First-principles data

DFT (PBEsol) predicts that a neutral vacancy on the Pt sublattice in FePtSi4 (R-3m, #166) (24-atom cell, chemical potentials of the pure elements) has an energy of formation of 3.51 eV.

PW91 gives the (0001) facet of Pb3Sn (P6_3/mmc, #194) (11.3 Å slab) a density of states N(E) averaged over approximately EF ± 0.2 eV of 0.524 states/eV per atom.

DFT (PBE) predicts that MgZnTe2 (Pmn2_1, #31) has a cell length a of 4.470 angstrom, a b-axis lattice constant of 7.814 angstrom and a unit-cell edge length c of 7.320 angstrom.

DFT-LDA gives a neutral F interstitial in LiBiO2 (Pmm2, #25) (+4.5% biaxial epitaxial strain on (100) (ordered-phase indexing), 32-atom simulation cell, elemental phases as reference) (remark: doubtful: it includes the strain energy of another functional's geometry) an energy of formation of -3.07 eV.

DFT (PBE) predicts that ScInN2 (P4/mmm, #123) has an enthalpy of formation of -0.74 eV/atom.

MACE-MPA-0 (machine-learned potential) gives the (100) facet of Sr2InSbN4 (C2/m, #12) (17.4 Å slab) a γ_surf of 1.23 J m-2.

MACE-MPA-0 (machine-learned potential) gives a neutral N-on-P antisite (site 1 of 2) in Al6P5N (P31m) (36-atom cell, from the pure elements) an energy of formation of -0.69 eV.

DFT (r2SCAN) gives a neutral vacancy on the O sublattice (site 2 of 6) in InGa3O6 (Cm, #8) (30-atom cell, chemical potentials of the pure elements) an energy of formation of 4.46 eV.

DFT-LDA gives the (001) facet of B11 TiCu (11.7 Å slab) a density of states N(E) averaged over approximately EF ± 0.2 eV of 1.061 states/eV per atom.

DFT (PBEsol) gives YScInN3 (C2/m, #12) (remark: doubtful) a hole conductivity effective mass (directional harmonic mean) of 0.480 m_e.

DFT (r2SCAN) gives face-centered cubic Al a cell volume per atom of 15.9 Å^3/atom. As measured, Al (Fm-3m) has a volume of 16.60 Å³/atom (diffraction).

r2SCAN+D3(BJ)-ATM predicts that normal spinel Mg2SnO4 (Fd-3m) has a GH of 73.01 GPa, a Hill-averaged Young's modulus of 190.3 GPa, an elastic modulus C11 of 216.8 GPa, an elastic modulus C12 of 133.5 GPa, an elastic modulus C44 of 106.3 GPa and a ν_VRH of 0.303.